Computed values

Ni3Au3Sn2 (Pm), +0.8% biaxial strain in the (001) plane
functional: DFT-r2SCAN
D(E) averaged from about 0.2 eV below to about 0.2 eV above EF: 0.500 states/eV per atom
E(ε) − E(0): 0.297 meV per atom
mean in-plane normal stress in the tension-positive convention: 0.392 GPa

h-TiAl2, shear strain of +4.5% between the [001] and [010] directions
functional: DFT-r2SCAN
D(E) averaged from about 0.2 eV below to about 0.2 eV above EF: 0.410 states/eV per atom
E(ε) − E(0): 10.81 meV per atom
τ: 4.922 GPa

hexagonal MgIn2P2 (P63/mmc)
functional: MS1
atomic volume: 22.9 Å³/atom

ScNiGa5 (P4/mmm)
functional: optB86b-vdW
calculated electronic band gap: 0.00 eV

LaLuO3 (Pm-3m)
functional: PBEsol+D3(BJ)
calculated electronic band gap: 1.34 eV
observed: LaLuO3 (perovskite, Pnma): optical gap = 5.6 eV

rhombohedral Ti7In4 (R-3m), +0.5% uniaxial deformation along [0001]
functional: DFT-PBEsol
D(E) averaged from about 0.4 eV below to about 0.4 eV above EF: 1.342 states/eV per atom
spin polarization near EF: -2.45 %
E(ε) − E(0): 0.139 meV per atom
stress along the uniaxial loading direction (positive for tension): 0.932 GPa

tetragonal UNi2P2 (I4/mmm), +2.25% uniaxial deformation along [110]
functional: PET-OMat-S (machine-learned potential)
atomic volume: 14.0 Å³/atom

hexagonal Cu3Rh (P63/mmc)
functional: DFT-r2SCAN
formation enthalpy: 0.04 eV/atom

tetragonal Cu5Zn4Tl (P4/mmm)
functional: DFT-PBEsol
incompressibility: 114 GPa

monoclinic zirconium trisulphide (P21/m), -1.5% uniaxial deformation along [001]
functional: HSE06+D3
calculated direct gap Eg,dir: 2.061 eV
reciprocal of the direction-averaged inverse hole effective mass: 0.775 m_0
E(ε) − E(0): 0.582 meV per atom
stress along the uniaxial loading direction (positive for tension): -0.494 GPa
observed: unstrained ZrS3 (P21/m): hole mass = 0.87 m_e (along b, nano-ARPES); unstrained ZrS3 (ZrSe3 type, P21/m): smallest direct gap = 2.57 eV (single crystal, E perpendicular to b, optical absorption)

orthorhombic MgCdSn2O4 (Cmmm), in the unit cell of MgCdZn2O4
functional: DFT-PBEsol
D(E) averaged from about 0.2 eV below to about 0.2 eV above EF: 0.257 states/eV per atom

triclinic C6H5BrN2 (P-1), at 4 gigapascals
functional: rVV10
remark: doubtful
reciprocal of the direction-averaged inverse hole effective mass: 5.478 m_0